First-principles data

## orthorhombic MgPb$_{2}$SSe$_{2}$ (space group Cmc2$_{1}$, No. 36)
DFT-PBEsol results
E$_{form}$: -0.8 eV/atom

## trigonal ordered In$_{0.25}$Al$_{0.75}$P (space group P3m1, No. 156), +6.75% shear strain between [0001] and [1-100]
TASK results
calculated direct band gap: 2.889 eV

## tetragonal Al$_{4}$NP$_{2}$As (space group P$\bar{4}$m2, No. 115)
DFT-r2SCAN results
theoretical density: 3.010 g cm⁻³
average nearest-neighbour interatomic distance: 2.230 angstrom
unit-cell parameter a: 3.731 angstrom
c lattice constant: 10.26 angstrom
mean bond length between the Al site and its 4 nearest neighbours: 2.275 angstrom

## tetragonal LuTi$_{2}$InC (space group P4/mmm, No. 123), on the lattice of ScTi2InC
DFT-PBEsol results
remark: without LO-TO splitting
highest optical phonon frequency at Γ: 700 cm⁻¹

## trigonal K$_{2}$SnCl$_{6}$ (space group P$\bar{3}$m1, No. 164)
DFT-PBEsol results
volume per atom: 28 Å³ per atom
observed: K2SnCl6 (P4/mnc): volume 27.61 Å³/atom (diffraction)

## Sc2TiN3 (space group Immm)
DFT-PBEsol results
calculated electronic band gap: 0.0 eV

## Li4Zr2Se3S3 (space group Cm)
DFT-PBEsol results
theoretical density: 3.660 g cm⁻³
average nearest-neighbour interatomic distance: 2.442 angstrom
unit-cell parameter a: 19.75 angstrom
b: 3.772 angstrom
c lattice constant: 6.651 angstrom
mean bond length between the Li site and its 7 nearest neighbours: 2.867 angstrom

## cubic CaAgRhH$_{6}$ (space group F$\bar{4}$3m, No. 216), +0.75% uniaxial strain along [001]
DFT-HSE06 results
calculated electronic band gap: 3.4 eV

## rhombohedral Ba$_{3}$SeO$_{6}$ (space group R$\bar{3}$, No. 148)
PET-OMat-S+D3(BJ) (machine-learned potential) results
remark: without LO-TO splitting
highest optical phonon frequency at Γ: 662 cm⁻¹

## Nb2GeC MAX phase (space group P63/mmc)
DFT-HSE06 results
volume per atom: 14 Å³ per atom

## rhombohedral SnMoS$_{4}$ (space group R3m, No. 160)
r2SCAN+rVV10 results
remark: doubtful: it includes the strain energy of another functional's geometry
E$_{form}$: -0.6 eV/atom

## rhombohedral ordered Sn$_{0.2}$Ge$_{0.8}$ (space group R3m, No. 160), +1.6% uniaxial strain along [0001]
PET-OMat-S (machine-learned potential) results
lowest zone-centre optic mode frequency (negative when imaginary): 35.44 cm⁻¹

## tetragonal Sr$_{2}$InO$_{3}$H (space group I4mm, No. 107)
DFT-r2SCAN results
volume per atom: 16 Å³ per atom

## CrB-type NbB, +4.5% shear strain between [001] and [010]
DFT-r2SCAN results
N(E) within ~0.2 eV of E$_{F}$: 0.229 states/eV per atom
avg. Fermi velocity v$_{F}$: 6.124 10⁵ m/s
E$_{strained}$ − E$_{unstrained}$: 14.46 meV atom⁻¹
shear stress: 8.947 GPa

## cubic Ti$_{3}$Cu (space group Pm$\bar{3}$n, No. 223)
DFT (LDA) results
E$_{form}$: -0.1 eV/atom

## hexagonal Zr$_{3}$In$_{3}$Al$_{2}$ (space group P$\bar{6}$2m, No. 189)
DFT-PBEsol results
c$_{33}$: 141.5 GPa
c$_{44}$: 92.75 GPa
Poisson's ratio (Voigt–Reuss–Hill average): 0.262
polycrystalline P-wave velocity: 5.020 km/s
shear sound speed (polycrystalline): 2.852 km/s
Debye temperature derived from elastic moduli: 345.1 K

## AuAsO2 (space group P21/m), +1.6% biaxial strain in the (001) plane
DD-RSH-CAM results
calculated electronic band gap: 2.8 eV

## tetragonal BaRhIrAl$_{2}$ (space group I$\bar{4}$m2, No. 119)
DFT-PBEsol results
N(E) within ~0.2 eV of E$_{F}$: 0.271 states/eV per atom
Hill-averaged shear modulus G$_{H}$: 41.84 GPa
E$_{VRH}$: 105.9 GPa
c$_{11}$: 160.2 GPa
c$_{12}$: 63.30 GPa
c$_{13}$: 44.52 GPa

## cubic perovskite PbMoO$_{3}$ (space group Pm$\bar{3}$m, No. 221)
r2SCAN+rVV10 results
volume per atom: 13 Å³ per atom

## tetragonal Mg$_{3}$BN$_{3}$ (space group P4/mmm, No. 123), -3% biaxial strain in the (001) plane
DFT-r2SCAN results
remark: without LO-TO splitting
highest optical phonon frequency at Γ: 1801 cm⁻¹

## orthorhombic HfSi$_{2}$GeSe$_{8}$ (space group Cmm2, No. 35)
MACE-MPA-0 (machine-learned potential) results
E$_{form}$: -0.3 eV/atom

## tetragonal ZnAl$_{2}$Te$_{4}$ (space group P$\bar{4}$2m, No. 111)
DFT-r2SCAN results
lowest zone-centre optic mode frequency (negative when imaginary): 63.83 cm⁻¹
⟨ε$_{∞}$⟩: 7.316
n$_{∞}$ (orientational average): 2.705
birefringence n$_{∥}$ − n$_{⊥}$ relative to the optic axis: 0.007

## rhombohedral ordered Mg$_{0.75}$Cd$_{0.25}$Se$_{0.5}$Te$_{0.5}$ (space group R3m, No. 160)
DFT-PBEsol results
volume per atom: 30 Å³ per atom

## monoclinic ordered Hf$_{0.5}$Zr$_{0.25}$Ti$_{0.25}$SSe (space group C2/m, No. 12)
HSE06+D3(BJ) results
E$_{form}$: -1.6 eV/atom